Simulation summary

| Crystal | Space group | System | Theory | Remark | Result | lab value |
|---|---|---|---|---|---|---|
| InGa3PSb3 | R3m, #160 | - | rev-vdW-DF2 | - | density of states within about 0.4 eV of the Fermi level 0.094 states/eV per atom | - |
| Al5PAs3Sb | Imm2, #44 | - | PET-MAD-S 1.6+D3(BJ) (machine-learned potential) | - | bulk modulus 68 GPa | - |
| CaPtN | P4/mmm | - | optB88-vdW | - | lowest optical phonon at the zone centre (negative if imaginary) 143.7 cm⁻¹ | - |
| Mg2TiO4 | Pbam | - | GGA-PBEsol | - | lowest optical phonon at the zone centre (negative if imaginary) -52.95 cm⁻¹ | - |
| GaB2NAs2 | P3m1 | - | GGA-PBEsol | - | volume 13.0 Å³ per atom | - |
| LaMn2AlGaC | P4mm | - | HSE06 hybrid DFT | - | net moment 1.02 μB per atom | - |
| ScGaY2N4 | Cmmm, #65 | - | r2SCAN meta-GGA | - | mean electron mass 0.30 electron masses | - |
| SnGe2SiTe8 | P-4, #81 | - | GGA-PBEsol | - | energy of formation 0.01 eV per atom | - |
| CsKCd2SPo2 | Cm, #8 | +1.2% (001) biaxial strain | r2SCANh | - | calculated band gap 1.88 eV | - |
| SnPbSeTe | Pmn21 | - | SCAN+rVV10 | - | volume 30.8 Å³ per atom | - |
| Fe5Co3 | R32, #155 | - | GGA-PBEsol | without LO-TO splitting | top optical phonon 361 cm⁻¹ | - |
| AlAu3 | Pm-3m, #221 | - | r2SCAN meta-GGA | - | energy of formation -0.16 eV per atom | - |
| NaAlO2 (sodium aluminate) | P41212, #92 | - | PET-MAD-S 1.6 (machine-learned potential) | - | mean lattice thermal conductivity at 300 K 5.062 W/(m K); lattice thermal conductivity across the c axis at 300 K 4.375 W/(m K); lattice thermal conductivity along the c axis at 300 K 6.436 W/(m K); mean lattice thermal conductivity at 300 K with a single isotope of each element 5.064 W/(m K) | - |
| alpha-Sn | Fd-3m | - | MS-B86bl | - | volume 35.7 Å³ per atom | volume 34.19 Å³/atom (diffraction) |
| TaRu5 | P4/mmm | - | DFT-LDA | - | density of states within about 0.2 eV of the Fermi level 0.997 states/eV per atom | - |
| VGe | P213, #198 | fixed TaGe cell | HSE06 hybrid DFT | - | density of states within about 0.2 eV of the Fermi level 0.413 states/eV per atom | - |
| NaLi3Be2S4 | Cm, #8 | at 4 gigapascals | PET-OMAD-S (machine-learned potential) | without LO-TO splitting | top optical phonon 634 cm⁻¹ | - |
| InGaZnO4 | R3m | - | r2SCAN0 | - | calculated band gap 4.02 eV | InGaZnO4 (phase not stated): band gap 3.4 eV |
| Ca3Sn2Cu2As4 | P-3m1, #164 | - | HSE06 hybrid DFT | - | lowest optical phonon at the zone centre (negative if imaginary) 31.74 cm⁻¹ | - |
| MgCd2PbSSe3 | Pm, #6 | fixed MgCd2HgSSe3 cell | B3PW91 | - | calculated band gap 1.46 eV | - |
| LiPd2Si | Fm-3m, #225 | - | HSE06 hybrid DFT | - | volume 12.8 Å³ per atom | - |
| Rh2ZnAl | P4/mmm, #123 | - | vdW-DF2 | - | energy of formation -0.85 eV per atom | - |
| In5SnBiSb2Te | P1, #1 | - | GGA-PBEsol | - | shear modulus (Hill average) 17.21 GPa; Young's modulus (Hill average) 44.87 GPa; highest zone-centre vibration of the computed cell 183.3 cm⁻¹; energy of mixing from In5SnSb3Te and In5SnBi3Te in the P1 structure 0.803 meV/atom; Poisson's ratio (Hill average) 0.304; longitudinal speed of sound in a polycrystal 3.215 km/s | - |
| Cu2ZnGeTe4 | I-42m | - | HSE06 hybrid DFT | - | calculated smallest direct gap 0.492 eV | - |
| CaBePH | P3m1, #156 | - | DFT-LDA | - | hole mass (harmonic mean over directions) 0.321 m_e | - |
| Ti2MoNi | P4/mmm, #123 | - | rev-vdW-DF2 | - | energy of formation -0.29 eV per atom | - |
| Mg2Sc2MoWO8 | C2/m | - | HSE06 hybrid DFT | not the ground state | calculated smallest direct gap 1.951 eV; largest spin moment on one atom 1.709 μB | - |
| NaAgTiF6 | P312, #149 | - | HSE06 hybrid DFT | - | energy of formation -2.92 eV per atom | - |
| CdRh2Al | Fm-3m, #225 | fixed CdRh2In cell | r2SCAN meta-GGA | - | density of states within about 0.2 eV of the Fermi level 0.363 states/eV per atom; mean Fermi velocity 6.326 10⁵ m/s | - |
| CaClAt | P4/nmm, #129 | - | PET-MAD-S 1.6+D3(BJ) (machine-learned potential) | - | volume 30.1 Å³ per atom | - |
| Ba2HfS2Se2 | I4/mmm, #139 | - | HSE06 hybrid DFT | - | lattice constant a 4.960 Å; lattice constant c 16.41 Å; density 5.556 g/cm³; mean distance to the nearest neighbour 2.756 Å; shortest distance from S to its first shell of neighbours 2.480 Å; longest distance from S to its first shell of neighbours 2.480 Å | - |
| Ga2Al2PAs3 | Fmm2 | - | GGA-PBEsol | - | lowest optical phonon at the zone centre (negative if imaginary) 86.11 cm⁻¹ | - |